When KSi2O4Cl (space group C2/m, no. 12) is calculated with r2SCAN+rVV10, the formation energy is -2.8 eV/atom. When beta-lithium orthovanadate (start: r²SCAN) is calculated with GW (G₀W₀@r2SCAN), the calculated band gap is 7.0 eV. As measured, Li3VO4 (Pmn21) has an optical gap of 3.87 eV (single crystal, UV-visible transmission edge). We ran r2SCAN meta-GGA on LiRuO3 (space group R-3) and found that its formation energy is -1.5 eV/atom. We ran HSE06 hybrid DFT on KLiHgS2 (space group I-4m2) and found that its magnetic moment is 0.0 μB/atom. When CdPbPo2 (space group R-3m, no. 166) is calculated with r2SCAN+rVV10, the formation energy is -0.3 eV/atom. We ran r2SCAN+rVV10 on As2O2Cl6 (space group C2/m, no. 12) and found that its formation energy is -0.8 eV/atom. When Co3Si (space group P63/mmc, no. 194) is calculated with GGA-PBE, the volume is 10 Å³/atom. We ran r2SCAN meta-GGA on Co7Zn (space group Fm-3m) and found that its volume is 11 Å³/atom. We ran r2SCAN meta-GGA on Ce2Co5P3 (space group P-4m2, no. 115) and found that its density is 7.77 g/cm³, its cohesive energy is 5.01 eV/atom and its states at Fermi level is 0.307 per eV per atom. We ran GGA-PBE on GdAuSi (space group P63/mmc, no. 194) and found that its formation energy is -0.8 eV/atom. When CaPtIn2 (space group Cmcm, no. 63) is calculated with r2SCAN meta-GGA, the formation energy is -0.8 eV/atom. When Lu3InC (space group Pm-3m) is calculated with r2SCAN meta-GGA, the volume is 22 Å³/atom.